LAK predicts that orthorhombic TiTaSi₂ (Immm) has a density of states N(E) averaged over approximately EF ± 0.4 eV of 0.423 states/eV per atom. PET-OMat-S+D3(BJ) (machine-learned potential) gives orthorhombic NaNO₂ (sodium nitrite) (Imm2) a cell volume per atom of 13 Å3/atom. Experiment gives it a volume of 13.92 Å³/atom (diffraction). r²SCAN+D3(BJ)-ATM predicts that a nanosheet of tetragonal ZnSn₃O₄ (I4mm) (2 monolayers) (remark: doubtful) has a valence band maximum below the vacuum level of 5.4 eV. GGA-PBEsol gives As(P) (4-fold site) in orthorhombic BaPd₂P₂ (Fmmm) (on 1 of 12 sublattice sites) a unit cell dimension a of 6.155 angstrom, a cell length b of 6.171 angstrom, a c lattice constant of 19.96 angstrom, a mean distance between the dopant and its 4 nearest neighbours of 2.517 angstrom and a change in average atomic volume of 0.572 %. GGA-PBE gives a (001)-oriented film of PbS (lead(II) sulfide) (about 15 Å thick, with tin in place of the outermost lead) a valence band maximum below the vacuum level of 4.4 eV. r²SCAN predicts that Hg substituting for Al (next to 3 Ni) in NiCuAl4 (P3m1) (1 in 16) has a density of states N(E) averaged over approximately EF ± 0.4 eV of 0.351 states/eV per atom. PET-OMat-S (machine-learned potential) gives N substituting for C (site 2 of 3) in Ta3NbC3 (R3m) (1 in 12) a substitutional energy of -0.8 eV. GGA-PBEsol gives the (001) surface of diamond-cubic germanium (Fd3̄m) (hydrogen-terminated film, 10.1 Å thick) a computed band gap Eg of 1.1 eV. PBE+D3(BJ) gives neutral V(S) in 2H-tantalum(IV) sulfide (simulation box of 24 atoms) (remark: doubtful) a density of states N(E) averaged over approximately EF ± 0.4 eV of 0.494 states/eV per atom. PET-OMat-S (machine-learned potential) gives hexagonal TaNbN₂ (P6̄) a formation energy of -1.1 eV/atom. GGA-PBEsol predicts that the (010) surface of AgBiO2 (C2/m) (3.5 Å film) has a CBM depth below vacuum of 3.0 eV. HSE06@PBE predicts that Al2SeS (P3m1) has a computed band gap Eg of 2.1 eV.